DFT results

crystal & symmetry & system & observed & functional & theoretical smallest direct gap [eV] \\
\hline
wurtzite CdTe & P63mc & at 1.5 GPa & CdTe (wurtzite, P63mc): band gap = 1.53 eV (nanostructure, micro-photoluminescence) & HSE06@PBE & 1.431 \\
Cd8 S1 Se7 & #6 & [100]–[001] shear strain: +2.25% & - & HSE06@PBE & 1.492 \\
SiGe & P3m1 & -0.75% biaxial strain in the (0001) plane & - & GGA-PBEsol & 1.093 \\
CdSnO2 & P4mm & at 2 GPa & - & r²SCAN+rVV10 & 1.277 \\